Calculations on Al8Fe4Hf [I4/mmm] (at 5 GPa) with HSE06 yield a calculated band gap of 0.00 eV. With PBEsol, we obtain for Zr2Co3Ni [R-3m] (+1.5% biaxial strain in the (10-10) plane) a volume of 13.4 Å³/atom. With r²SCAN, we obtain for Cd4PbSe5 [Imm2] a volume of 30.8 Å³/atom. Calculations on TiRu2MoN4 [P-3m1] with SevenNet-0 (machine-learned potential) (remark: without LO-TO splitting) yield a top optical phonon of 588 cm-1. With MACE-MPA-0 (machine-learned potential), we obtain for InVHf2 [P4/mmm] (-0.5% biaxial strain in the (001) plane) an energy relative to the unstrained cell of 0.456 meV/atom and a mean in-plane stress, positive in tension of -0.713 GPa. With PET-OMat-S (machine-learned potential), we obtain for Ga5CdFe [Ama2] (remark: without LO-TO splitting) a top optical phonon of 289 cm-1. With PET-OMAD-S (machine-learned potential), we obtain for Hg3PbSe3Te [Pmm2] (remark: without LO-TO splitting) a top optical phonon of 162 cm-1. With MACE-MPA-0 (machine-learned potential), we obtain for MgBi4O8 [P-1] a lowest optical phonon at the zone centre (negative if imaginary) of 46.46 cm⁻¹. With PBEsol, we obtain for Zn2HgMgTeSe3 [Cm] (+1.5% biaxial strain in the (001) plane) a mean electron mass of 0.08 m_e. With GFN1-xTB (tight binding), we obtain for Si2C3 [Imma] (+2.4% biaxial strain in the (010) plane, other dimensions held) (remark: doubtful: the k-mesh, or the interpolation on it, may be too coarse) a density of states within about 0.2 eV of the Fermi level of 0.216 states/eV per atom. Calculations on SnAu6Rb2Si [R3m] with r²SCAN yield a median energy of the optical transitions of 1.460 eV. With BEEF-vdW, we obtain for Cd2Li2PSb [R3m] an energy of formation of -0.37 eV/atom. With TM, we obtain for PtSn2VS8 [P-3m1] (spins ferromagnetic) a largest spin moment on one atom of 1.193 μB. Calculations on SiGe3 [P3m1] (-1.5% biaxial strain in the (0001) plane) with PBEsol yield a volume of 21.4 Å³/atom. As measured, CaO (Fm-3m) has a band gap of 7.03 eV. With r²SCAN, we obtain for calcia a calculated band gap of 4.20 eV. Calculations on Sn3Ba4O10 [I4/mmm] with rigid-ion Morse (force field) yield a volume of 15.0 Å³/atom. With PBEsol, we obtain for Co2K5S4Br [I4mm] a density of 2.790 g/cm³, a mean distance to the nearest neighbour of 2.688 Å, a lattice constant a of 9.880 Å, a lattice constant c of 6.358 Å and a mean distance from the K site to its first shell of neighbours of 3.373 Å. With DD-r2SCANH, we obtain for C5H11NO5 [Cc] (at 6 GPa) a calculated smallest direct gap of 9.009 eV. With r²SCAN, we obtain for In2Hg2MgSr [P-3m1] an energy of formation of -0.35 eV/atom. Calculations on PdCo2La6 [P-31c] with HSE06 (remark: doubtful: it includes the strain energy of another functional's geometry) yield an energy of formation of -0.11 eV/atom. With PET-OMat-S (machine-learned potential), we obtain for Co4Ag [I4/m] an elastic constant C44 of 94.88 GPa, a Poisson's ratio (Hill average) of 0.334, a longitudinal speed of sound in a polycrystal of 5.067 km/s, a transverse speed of sound in a polycrystal of 2.528 km/s and an elastic Debye temperature of 366.2 K. Calculations on Ti7HfN8O4 [Imm2] with r²SCAN yield a volume of 14.5 Å³/atom. Calculations on NiIr2Cr [I-4m2] with r²SCAN yield a volume of 13.0 Å³/atom. As measured, CuCNS (rhombohedral beta-CuCNS, R3m) has a smallest direct gap of 3.84 eV (film, UV-vis absorption). Calculations on β-CuCNS [P63mc] (+2.25% shear strain between [0001] and [11-20]) with HSE06 yield a calculated smallest direct gap of 3.556 eV, a hole mass (harmonic mean over directions) of 0.758 m_e, an energy relative to the unstrained cell of 0.266 meV/atom and a shear stress of 0.204 GPa. Calculations on LiAg2SbTe4 [I-42m] with PBEsol yield a lattice constant a of 6.451 Å, a lattice constant c of 12.36 Å, a density of 5.517 g/cm³ and a mean distance to the nearest neighbour of 2.738 Å. With HISS, we obtain for ReHf2S3Se3 [Cm] a density of states within about 0.2 eV of the Fermi level of 0.100 states/eV per atom. Calculations on LiGa3As2Se2 [P-4m2] with r²SCAN yield an energy of formation of -0.74 eV/atom. Calculations on Rh2YB2C [I4/mmm] (at 10 GPa) with r²SCAN yield a density of states within about 0.2 eV of the Fermi level of 0.309 states/eV per atom. Calculations on CrB-type vanadium monoboride [Cmcm] (-1.5% uniaxial strain along [100]) with LDA yield a density of states within about 0.2 eV of the Fermi level of 0.311 states/eV per atom and a mean Fermi velocity of 4.084 10⁵ m/s. With r²SCAN, we obtain for Ba2YInAg2S2Se4 [C2/m] (+1.5% uniaxial strain along [100]) a volume of 26.0 Å³/atom. Calculations on TaRu4Ge3 [I4/mmm] with GAM yield an energy of formation of -0.53 eV/atom. With LDA, we obtain for MgMnSi [P4/nmm] a net moment of 0.56 μB/atom.